First-principles data

Calculations on Al5As2Sb3 (R3m) with PET-OMat-S (machine-learned potential) (remark: without LO-TO splitting) yield a highest optical phonon frequency at Γ of 356 cm^-1.
With rVV10, we obtain for 3R-NbSe2 (remark: without LO-TO splitting) a highest optical phonon frequency at Γ of 266 cm^-1.
With r2SCAN+D3(BJ), we obtain for CdNaKS2 (I-4m2, #119) (remark: without LO-TO splitting) a highest optical phonon frequency at Γ of 303 cm^-1.
With DFT-PBEsol, we obtain for Ga3BP3Sb (P3m1, #156) (remark: without LO-TO splitting) a highest optical phonon frequency at Γ of 552 cm^-1.
With DFT-PBEsol, we obtain for Pt6ZrSi4 (P-6m2, #187) (remark: without LO-TO splitting) a highest optical phonon frequency at Γ of 452 cm^-1.
Experiment gives unstrained AgGaO2 (3-layer polytype, R-3m) a highest zone-centre phonon of 674 cm⁻¹ (powder, Raman). With DFT-HSE06, we obtain for α-AgGaO2 (R-3m) (+1.5% shear strain between [11-20] and [0001]) (remark: without LO-TO splitting) a highest optical phonon frequency at Γ of 675 cm^-1.
Calculations on Ca3GeO (Imma) (+2.25% biaxial strain in the (001) plane) with MACE-MPA-0+D3(BJ) (machine-learned potential) (remark: without LO-TO splitting) yield a highest optical phonon frequency at Γ of 348 cm^-1.
With DFT-PBEsol, we obtain for Cs2Pb2I2Cl3Br (Amm2) (+3.6% shear strain between [100] and [001]) (remark: without LO-TO splitting) a highest optical phonon frequency at Γ of 218 cm^-1.
Experiment gives unstrained PbS (Fm-3m) a highest zone-centre phonon of 65 cm⁻¹ (at 300 K). With DFT (LDA), we obtain for rock-salt PbS (+0.5% uniaxial strain along [110]) (remark: without LO-TO splitting) a highest optical phonon frequency at Γ of 80 cm^-1.
With DFT-r2SCAN, we obtain for NiPtFe (I4mm, #107) (remark: without LO-TO splitting) a highest optical phonon frequency at Γ of 273 cm^-1.
With DFT-HSE06, we obtain for VSe (P63/mmc) (-1.6% biaxial strain in the (0001) plane) (remark: not the ground state; without LO-TO splitting) a highest optical phonon frequency at Γ of 264 cm^-1.
With rVV10, we obtain for HfSSe (C2/m, #12) (on the lattice of PtSSe) (remark: without LO-TO splitting) a highest optical phonon frequency at Γ of 321 cm^-1.
Calculations on Pt2CuLi (Fm-3m) with HSEsol (remark: without LO-TO splitting) yield a highest optical phonon frequency at Γ of 445 cm^-1.
Calculations on TiTa4 (R-3m) with PET-OMAD-S (machine-learned potential) (remark: without LO-TO splitting) yield a highest optical phonon frequency at Γ of 192 cm^-1.
With PET-MAD-S 1.6 (machine-learned potential), we obtain for Sc2SbTe (P-6m2) (remark: without LO-TO splitting) a highest optical phonon frequency at Γ of 259 cm^-1.
Calculations on RuVHf2 (P4/mmm, #123) with SevenNet-l3i5 (machine-learned potential) (remark: not the ground state; without LO-TO splitting) yield a highest optical phonon frequency at Γ of 216 cm^-1.
With vdW-DF3-opt2, we obtain for K2NiF4-type Rb2MgF4 (I4/mmm) (+3% uniaxial strain along [100]) (remark: without LO-TO splitting) a highest optical phonon frequency at Γ of 443 cm^-1.
Calculations on Al2Ga3PAs4 (R3m, #160) with PET-MAD-S 1.6 (machine-learned potential) (remark: without LO-TO splitting) yield a highest optical phonon frequency at Γ of 383 cm^-1.
With PET-MAD-S 1.6 (machine-learned potential), we obtain for IrPtMo5Nb (Pmm2, #25) (remark: without LO-TO splitting) a highest optical phonon frequency at Γ of 248 cm^-1.
Calculations on GaIn4PSb4 (R3m, #160) with DFT-r2SCAN (remark: without LO-TO splitting) yield a highest optical phonon frequency at Γ of 300 cm^-1.
With SevenNet-l3i5+D3(BJ) (machine-learned potential), we obtain for NbCuF6 (Fm-3m, #225) (remark: without LO-TO splitting) a highest optical phonon frequency at Γ of 601 cm^-1.
With DFT-HSE06, we obtain for Mg3GeO (Pm-3m, #221) (remark: without LO-TO splitting) a highest optical phonon frequency at Γ of 422 cm^-1.
In experiments on unstrained CuGeO3 (orthorhombic, Pmma), the highest zone-centre phonon is 880 cm⁻¹ (powder, 300 K, FT-Raman spectroscopy). Calculations on orthorhombic CuGeO3 (-1.5% uniaxial strain along [010]) with HSE06+D3(BJ) (remark: not the ground state; without LO-TO splitting) yield a highest optical phonon frequency at Γ of 903 cm^-1.
With DFT-PBEsol, we obtain for TlCs2Cl3 (Immm, #71) (remark: without LO-TO splitting) a highest optical phonon frequency at Γ of 130 cm^-1.
In experiments on AlN (F-43m), the highest zone-centre phonon is 646 cm⁻¹ (film, infrared spectroscopic ellipsometry). With DFT-r2SCAN, we obtain for AlN (-2.4% biaxial strain in the (10-10) plane) (remark: without LO-TO splitting) a highest optical phonon frequency at Γ of 772 cm^-1.
With DFT-PBEsol, we obtain for GaIn2Sc3N6 (P3m1, #156) (+3.38% shear strain between [1-100] and [0001]) (remark: without LO-TO splitting) a highest optical phonon frequency at Γ of 663 cm^-1.
With DFT-r2SCAN, we obtain for BiCaS2Br (C2/m, #12) (+2% biaxial strain in the (010) plane) (remark: without LO-TO splitting) a highest optical phonon frequency at Γ of 300 cm^-1.
Calculations on ZnHgMg2S4 (R3m, #160) with DFT-PBEsol (remark: without LO-TO splitting) yield a highest optical phonon frequency at Γ of 381 cm^-1.
Experimentally, ZnO (P63mc) has a highest zone-centre phonon of 552 cm⁻¹ (the silent B1 mode, at 10 K, by inelastic neutron scattering, on a single crystal). With PET-OMat-S (machine-learned potential), we obtain for rock-salt ZnO (+1% uniaxial strain along [001]) (remark: without LO-TO splitting) a highest optical phonon frequency at Γ of 226 cm^-1.
With DFT-r2SCAN, we obtain for Al2Ag2La (I4/mmm, #139) (remark: without LO-TO splitting) a highest optical phonon frequency at Γ of 336 cm^-1.
With DFT-PBEsol, we obtain for Al2ScYN4 (C2/m, #12) (+1.2% biaxial strain in the (010) plane) (remark: without LO-TO splitting) a highest optical phonon frequency at Γ of 655 cm^-1.
With DFT-r2SCAN, we obtain for Mg2HgZn2Te5 (R3m) (remark: without LO-TO splitting) a highest optical phonon frequency at Γ of 285 cm^-1.